Computed values

| Compound | Space group | Case | observed | Theory | Result |
|---|---|---|---|---|---|
| LiCu2BiS4 | I-42m | (001)-plane biaxial strain: +0.75% | - | r²SCAN | lattice parameter a 5.545 angstrom; c 10.93 angstrom; crystal density 4.655 g/cm3; average nearest-neighbor distance ⟨dNN⟩ 2.341 angstrom; minimum distance from Li to its nearest neighbors 2.429 angstrom; longest Li–X distance (X = first-shell neighbor) 2.429 angstrom |
| BaHOI | P6_3mc | under an applied pressure of 1.5 GPa | - | r²SCAN | lattice parameter a 4.460 angstrom; c 11.76 angstrom; crystal density 4.613 g/cm3; average nearest-neighbor distance ⟨dNN⟩ 1.943 angstrom; average distance from the Ba site to its 3 nearest neighbors 2.653 angstrom |
| lithium tantalate | P-1 | - | LiTaO3 (R3c): density = 7.458 g/cm³ (single crystal, near-stoichiometric composition) | r²SCAN | lattice parameter a 5.082 angstrom; b 5.159 angstrom; c 5.316 angstrom; crystal density 6.392 g/cm3; average nearest-neighbor distance ⟨dNN⟩ 1.960 angstrom; average distance from Ta to its 6 nearest neighbors 1.992 angstrom |
| In5GaP6 | P31m | - | - | r²SCAN | lattice parameter a 7.124 angstrom; c 6.758 angstrom; crystal density 4.638 g/cm3; average nearest-neighbor distance ⟨dNN⟩ 2.475 angstrom |
| Cd3Zn3SeTe5 | P3m1 | under an applied pressure of 1 GPa | - | HSE | lattice parameter a 4.394 angstrom; c 21.85 angstrom; crystal density 5.682 g/cm3; average nearest-neighbor distance ⟨dNN⟩ 2.668 angstrom; minimum distance from Se to its nearest neighbors 2.463 angstrom; longest Se–X distance (X = first-shell neighbor) 2.619 angstrom |
| Hf2ZnGa | Amm2 | - | - | r²SCAN | lattice parameter a 4.052 angstrom; b 3.374 angstrom; c 10.64 angstrom; crystal density 11.23 g/cm3; average nearest-neighbor distance ⟨dNN⟩ 2.667 angstrom |
| AuAg4In | Pm | - | - | GGA-PBEsol | lattice parameter a 2.947 angstrom; b 4.747 angstrom; c 7.631 angstrom; crystal density 11.79 g/cm3; average nearest-neighbor distance ⟨dNN⟩ 2.868 angstrom; average distance from In to its 12 nearest neighbors 2.925 angstrom |
| K4SnPbSe2Te2 | Pm | - | - | r²SCAN | lattice parameter a 9.302 angstrom; b 4.525 angstrom; c 9.855 angstrom; crystal density 3.675 g/cm3; average nearest-neighbor distance ⟨dNN⟩ 2.967 angstrom; interaxial angle β in the conventional cell 102.7 ° |
| Ge3SeTe2 | P3m1 | (0001)-plane biaxial strain: +2.4% | - | HSE | lattice parameter a 4.196 angstrom; c 10.47 angstrom; crystal density 5.742 g/cm3; average nearest-neighbor distance ⟨dNN⟩ 2.791 angstrom; minimum distance from Se to its nearest neighbors 2.711 angstrom; longest Se–X distance (X = first-shell neighbor) 3.147 angstrom |
| InCu | P6_3/mmc | - | - | r²SCAN | lattice parameter a 4.193 angstrom; c 4.889 angstrom; crystal density 7.957 g/cm3; average nearest-neighbor distance ⟨dNN⟩ 2.578 angstrom |
| strontium scandate | Cmcm | - | SrSc2O4 (Pnma): density = 4.59 g/cm³ | r²SCAN | lattice parameter a 3.179 angstrom; b 10.45 angstrom; c 10.60 angstrom; crystal density 4.557 g/cm3; average nearest-neighbor distance ⟨dNN⟩ 2.145 angstrom; average distance from Sc to its 6 nearest neighbors 2.150 angstrom |
| PbZnSSe | P6_3mc | under an applied pressure of 1 GPa | - | r²SCAN+rVV10 | lattice parameter a 3.884 angstrom; c 15.08 angstrom; crystal density 6.466 g/cm3; average nearest-neighbor distance ⟨dNN⟩ 2.496 angstrom |
| SrGaB2O6 | R-3 | +1% biaxial strain in the (0001) plane | - | r²SCAN | lattice parameter a 4.905 angstrom; c 16.40 angstrom; crystal density 4.008 g/cm3; average nearest-neighbor distance ⟨dNN⟩ 1.548 angstrom; minimum distance from Ga to its nearest neighbors 1.979 angstrom; longest Ga–X distance (X = first-shell neighbor) 1.979 angstrom |
| V2MoRu | Fm-3m | - | - | r²SCAN | lattice parameter a 6.038 angstrom; crystal density 9.021 g/cm3; average nearest-neighbor distance ⟨dNN⟩ 2.614 angstrom |
| CoSiSO2 | Pmc21 | at 4 GPa | - | r²SCAN+rVV10 | lattice parameter a 3.170 angstrom; b 5.558 angstrom; c 6.304 angstrom; crystal density 4.517 g/cm3; average nearest-neighbor distance ⟨dNN⟩ 1.856 angstrom; average distance from the Co site to its 4 nearest neighbors 2.092 angstrom |
| Ti3Te | Pm-3n | - | - | r²SCAN | lattice parameter a 5.181 angstrom; crystal density 6.478 g/cm3; average nearest-neighbor distance ⟨dNN⟩ 2.667 angstrom; minimum nearest-neighbour distance for Ti 2.590 angstrom |
| scandia | C2/m | - | Sc2O3 (cubic, Ia-3): density = 3.85 g/cm³ | HSE | lattice parameter a 11.81 angstrom; b 3.151 angstrom; c 6.754 angstrom; crystal density 3.817 g/cm3; average nearest-neighbor distance ⟨dNN⟩ 2.028 angstrom; interaxial angle β in the conventional cell 107.2 ° |
| YInO3 | Pnma | at 6 GPa | - | r²SCAN | lattice parameter a 5.780 angstrom; b 7.958 angstrom; c 5.429 angstrom; crystal density 6.695 g/cm3; average nearest-neighbor distance ⟨dNN⟩ 2.145 angstrom; minimum distance from In to its nearest neighbors 2.116 angstrom |
| Cs2PdH6 | Fm-3m | under an applied pressure of 3 GPa | - | r²SCAN | lattice parameter a 8.539 angstrom; crystal density 4.036 g/cm3; average nearest-neighbor distance ⟨dNN⟩ 1.943 angstrom; average distance from the Cs site to its 12 nearest neighbors 3.062 angstrom |
| ordered Hg0.4Zn0.6S0.4Te0.6 | Imm2 | -2% [100] uniaxial strain | - | r²SCAN | lattice parameter a 4.142 angstrom; b 4.264 angstrom; c 30.60 angstrom; crystal density 6.417 g/cm3; average nearest-neighbor distance ⟨dNN⟩ 2.546 angstrom; minimum distance from Te to its nearest neighbors 2.609 angstrom |
| C2F6S | P2_1/m | under an applied pressure of 2 GPa | - | r²SCAN+D3(BJ) | lattice parameter a 5.362 angstrom; b 6.883 angstrom; c 5.977 angstrom; crystal density 2.629 g/cm3; average nearest-neighbor distance ⟨dNN⟩ 1.439 angstrom; minimum distance from F to its nearest neighbors 1.347 angstrom |
| lithium platinate | C2/m | under an applied pressure of 10 GPa | Li2PtO3 (C2/m): a = 5.184 Å (on the paper's own axes) | r²SCAN | lattice parameter a 5.096 angstrom; b 8.815 angstrom; c 4.904 angstrom; crystal density 8.255 g/cm3; average nearest-neighbor distance ⟨dNN⟩ 2.022 angstrom; minimum distance from O to its nearest neighbors 2.007 angstrom |
| AcAgOSe | P4/nmm | - | - | HSE | lattice parameter a 4.242 angstrom; c 9.492 angstrom; crystal density 8.359 g/cm3; average nearest-neighbor distance ⟨dNN⟩ 2.619 angstrom |
| Ti4IrAu | P4/mmm | - | - | GGA-PBEsol | lattice parameter a 3.026 angstrom; c 10.34 angstrom; crystal density 10.18 g/cm3; average nearest-neighbor distance ⟨dNN⟩ 2.724 angstrom |